Computed values

| Formula | Space group | Case | Functional | Remark | Result | measured |
|---|---|---|---|---|---|---|
| r-BN | R3m | at 3 GPa | HSE06 | - | computed min. direct gap 6.154 eV | BN (hexagonal (layered), P63/mmc): smallest direct gap 6.42 eV (film, 300 K, photocurrent excitation spectroscopy) |
| CaZrIr2 | P4/mmm, No. 123 | biaxial ε_∥ = -1.5%, (001) plane | r²SCAN | without LO-TO splitting | highest phonon wavenumber at q = 0 (without LO–TO splitting) 257 cm-1 | - |
| Re2CoZn | P4mm, No. 99 | - | PBEsol | - | average volume per atom 13.1 Å^3/atom | - |
| CdHg2ZnTeS3 | Amm2, No. 38 | +4.5% shear deformation between [010] and [001] | PBEsol | - | frequency of the lowest Γ-point optical mode (negative values denote imaginary frequencies) 23.80 cm-1 | - |
| Cd5OS4 | I-4m2, No. 119 | - | PBEsol | doubtful | total (electronic + ionic) dielectric constant 11.1 | - |
| BeCdGeS3O | P1 | -2% biaxial strain in the (010) plane | r²SCAN | - | total (electronic + ionic) dielectric constant 9.5 | - |
| BaSr3Pd | Pm-3m, No. 221 | - | WC | - | heat of formation -0.25 eV per atom | - |
| Ta3Mn | Cmmm | - | PBEsol | - | D(E) averaged from about 0.2 eV below to about 0.2 eV above E_F 0.873 states/eV per atom; Fermi velocity averaged over the Fermi surface 4.352 10⁵ m/s | - |